{"formula": "alumina", "sg": "R-3", "case": "substitutional germanium impurity at the aluminum site (Ge_Al) (site 2 of 3), with 6.25% germanium", "measured": "undoped Al2O3 (α, R-3c): band gap = 8.8 eV (direct)", "xc": "LDA (VWN)", "calculated max. energy gap near E_F [eV]": 3.147, "calculated HOMO-LUMO energy gap ΔE_HL [eV]": 0.107}
{"formula": "AlB2-type vanadium diboride(11-20) slab", "case": "4.5 Å thick layer", "measured": "VB2 (P6/mmm): work function = 4.03 eV (298 K)", "xc": "r2SCAN", "electron work function [eV]": 5.4}
{"formula": "zinc-blende SnGe", "case": "substitutional gallium impurity at the tin site (Ga_Sn), sublattice concentration 1/16", "xc": "PBE", "a-axis lattice constant [Å]": 6.177, "average distance from the dopant site to its 4 nearest neighbors [Å]": 2.527, "relative change in mean atomic volume [%]": -1.399}
{"formula": "orthorhombic germanium selenide", "case": "2D sheet, 3-layer", "measured": "GeSe (Pnma): band gap = 1.26 eV (nanostructure, 4 layers, diffuse reflectance)", "xc": "LDA", "calculated band-gap energy [eV]": 0.9}